Computed values

orthorhombic La3TiAl2O9 (lanthanum titanium aluminum oxide) (Cmmm, orthorhombic)
functional: MACE-MPA-0 (machine-learned potential)
remark: without LO-TO splitting
ω_max(Γ): 691 cm-1

trigonal In2AlN3 (indium aluminum nitride) (P-3m1, trigonal), pressure: 4 GPa
functional: GW (G₀W₀@PBE)
computed energy gap: 1.77 eV

monoclinic SnSi4Ge5 (Cm, monoclinic), [001] axis strained uniaxially by +2.4%
functional: PBE+rVV10L
remark: doubtful: the gap is so narrow that the bands may be inverted
electron band mass: 0.13 mₑ

MgCdSe2 (R3m), +1% biaxial strain in the (10-10) plane
functional: DFT-PBE
remark: doubtful
orientationally averaged electronic relative permittivity εr,∞: 5.941
directionally averaged long-wavelength refractive index: 2.437

rhombohedral ZnHgSTe (R3m, rhombohedral), [11-20] axis strained uniaxially by +0.5%
functional: DFT-PBE
V/N: 28.1 Å³ per atom

wurtzite GaSb (P63mc)
functional: DFT-PBEsol
G_Hill: 29.33 GPa
VRH-averaged elastic modulus E: 73.51 GPa
elastic constant C11: 94.46 GPa
elastic constant C12: 33.60 GPa
elastic constant C13: 21.58 GPa
elastic constant C33: 104.7 GPa
experiment: GaSb (F-43m): shear modulus 34 GPa (polycrystal, 298 K); GaSb (sphalerite, F-43m): Young's modulus 76 GPa

orthorhombic RbGeVO4 (Pna21, orthorhombic)
functional: DFT-r2SCAN
magnetization M: 0.29 μB/atom

orthorhombic CeLaZn4 intermetallic (Imm2, orthorhombic), biaxial ε∥ = +1.5%, (001) plane
functional: MACE-MPA-0 (machine-learned potential)
V/N: 22.2 Å³ per atom

tetragonal H4ScNF4 (I4/mcm, tetragonal)
functional: r2SCAN+D3(BJ)
computed minimum vertical band gap: 6.784 eV

trigonal In4V2O7 (indium vanadium oxide) (P-3m1, trigonal)
functional: DFT-PBE
mass density: 4.682 g/cm^3
⟨dNN⟩: 1.996 Å
unit-cell parameter a: 5.943 Å
lattice parameter c: 7.806 Å
avg. 1NN shell distance (In site): 2.865 Å

orthorhombic CoPdF4 (cobalt palladium fluoride) (Cmmm, orthorhombic)
functional: SevenNet-l3i5 (machine-learned potential)
V/N: 13.1 Å³ per atom

trigonal Zn2SeTe (P3m1, trigonal)
functional: DFT (LDA)
bulk modulus B: 62 GPa

In2SbBi (R3m)
functional: DFT (LDA)
computed energy gap: 0.00 eV

tetragonal FeGa3 intermetallic (P42/mnm, tetragonal)
functional: DFT-r2SCAN
V/N: 15.5 Å³ per atom
experiment: volume 16.07 Å³/atom (diffraction)

IrCu3Al8 (C222)
functional: DFT-r2SCAN
formation energy per atom: -0.30 eV per atom

orthorhombic DyMnIn intermetallic (Pnma, orthorhombic)
functional: DFT-PBE
V/N: 23.0 Å³ per atom

YFe4Al8 (I4/mmm)
functional: RPBE
magnetization M: 0.42 μB/atom

zinc-blende HfC (F-43m, cubic), [111] axis strained uniaxially by +1.2%
functional: DFT-PBEsol
lowest optical-branch frequency at the BZ center (negative for an imaginary mode): 556.9 cm-1

trigonal Ga3B3N5P (P3m1, trigonal)
functional: PBE+D3
remark: doubtful
DOS near EF (about ±0.4 eV): 0.121 states/eV per atom

delafossite InCuO2 (R-3m, rhombohedral)
functional: DFT-PBE
V/N: 14.5 Å³ per atom
experiment: volume 13.60 Å³/atom (diffraction)

trigonal MoSSe (P-3m1, trigonal)
functional: PBE+D3(BJ)
remark: doubtful: the gap is so narrow that the bands may be crossed or inverted
computed energy gap: 0.06 eV
experiment: MoSSe (P3m1): optical gap 1.68 eV (film, 1 layer, photoluminescence)

rhombohedral CdMnSe2 (cadmium manganese selenide) (R-3m, rhombohedral)
functional: MACE-MPA-0 (machine-learned potential)
formation energy per atom: -0.45 eV per atom

rhombohedral AuBO2 (R-3m, rhombohedral)
functional: PBE+U
mean magnitude of the group velocity on the Fermi surface: 2.738 10⁵ m/s

triclinic Si2GeC (P1, triclinic)
functional: DFT-PBEsol
V/N: 15.0 Å³ per atom

tetragonal HfSn3O8 (hafnium tin oxide) (P-42m, tetragonal), pressure: 2 GPa
functional: revPBE
V/N: 12.0 Å³ per atom

θ-CuAl2
functional: DFT-r2SCAN
unit-cell parameter a: 5.987 Å
lattice parameter c: 4.813 Å
mass density: 4.524 g/cm^3
⟨dNN⟩: 2.504 Å
experiment: a = 6.07, c = 4.87 Å (θ), density 4.357 g/cm³ (C16)

I-AuBr (I41/amd, tetragonal), biaxial ε∥ = -1%, (110) plane
functional: PBE+D3(BJ)
relative change in the (110) interplanar spacing: 1.906 %

NbN (Fm-3m)
functional: DFT (LDA)
mean magnitude of the group velocity on the Fermi surface: 9.123 10⁵ m/s
G_Hill: 144.0 GPa
VRH-averaged elastic modulus E: 380.2 GPa
elastic constant C11: 755.8 GPa
elastic constant C12: 150.9 GPa
elastic constant C44: 83.13 GPa
experiment: shear modulus 165 GPa (Voigt average of elastic constants measured by neutron scattering), Young's modulus 400 GPa (sound velocity), C11 608 GPa (295 K, neutron scattering), C12 134 GPa (295 K, neutron scattering), C44 117 GPa (295 K, neutron scattering)

trigonal Mo2S2SeTe (P3m1, trigonal), biaxial ε∥ = -2%, (0001) plane
functional: rev-vdW-DF2
relative change in the (0001) interplanar spacing: 0.934 %

orthorhombic Rb2PtS2 (rubidium platinum sulfide) (Immm, orthorhombic)
functional: DFT-PBEsol
remark: doubtful
hole effective mass mh* harmonically averaged over directions: 1.391 mₑ

trigonal Hg3SSeTe (P3m1, trigonal)
functional: DFT-r2SCAN
mass density: 7.654 g/cm^3
⟨dNN⟩: 2.671 Å
unit-cell parameter a: 4.409 Å
lattice parameter c: 21.66 Å
⟨d⟩ from the Hg site to its 4 NNs: 2.707 Å

HoCo3BC3 (P63/m)
functional: DFT-PBE
unit-cell parameter a: 7.714 Å
lattice parameter c: 3.198 Å